formula; symmetry; case; method; remark; result; expt.
Hf2NbCN2; Imm2; -; PET-OMAD-S (machine-learned potential); -; formation energy from the elements -1.48 eV atom⁻¹; -
Ni (nickel); -; -; LDA; -; mean atomic volume 10.0 A^3/atom; volume 10.94 Å³/atom (diffraction)
Ti2SiGe3; P3m1, No. 156; -; r2SCAN+rVV10; -; theoretical Eg 0.00 eV; -
Ta2Nb2VN5; Imm2, No. 44; -; PBEsol; -; "lattice constant a 3.050 Å; b-axis length 4.306 Å; c 15.49 Å; D_calc 10.92 g cm⁻³; mean nearest-neighbor separation 2.123 Å; shortest V–neighbor distance in the first coordination shell 2.017 Å"; -
Ge7Si; P3m1; -2.25% uniaxial strain along [11-20], other dimensions held; GFN1-xTB (tight binding); without LO-TO splitting; highest-frequency Γ mode without LO–TO splitting 334 cm^-1; -
Mg3Zn4O7; R3m, No. 160; R3m chemical order, 29% hetero-pairs; rigid-ion Morse (force field); -; bulk modulus B0 138 GPa; -
ZrHf3O8; C222; -1% biaxial strain in the (010) plane; PET-OMat-S+D3(BJ) (machine-learned potential); -; mean atomic volume 14.0 A^3/atom; -
ZrGeSi2O8; C2/m, No. 12; -; PBE; -; theoretical Eg 3.03 eV; -
SnSiO4; Cmmm, No. 65; uniaxial strain ε = -1.6% along [100]; r2SCAN; -; "E_strain 3.706 meV per atom; uniaxial stress σ (positive in tension) -7.228 GPa"; -
ZrNb5N6; C2/m, No. 12; -; PBE; doubtful: it includes the strain energy of another functional's geometry; formation energy from the elements -1.11 eV atom⁻¹; -
ZrSi5N8; R-3m, No. 166; -; LDA; -; effective mass of electrons 0.47 m₀; -
Nb3Mo3PtAl; Pmm2, No. 25; -; PET-MAD-S 1.6 (machine-learned potential); -; bulk modulus B0 186 GPa; -
VSi3; Pm-3n, No. 223; -; PBEsol; -; mean atomic volume 13.2 A^3/atom; -
rutile GeO2; P42/mnm; at 16 GPa; HSE06@PBE; -; theoretical Eg (direct) 4.592 eV; GeO2 (rutile, P42/mnm) at ambient pressure: band gap 4.68 eV
BaPbSn2O6; I-42m, No. 121; -; HSE06@PBE; -; theoretical Eg 2.20 eV; -
B31 nickel monosilicide; -; -; PBE; -; near-Fermi-level density of states (DOS, window half-width ≈ 0.2 eV) 0.247 states/eV per atom; -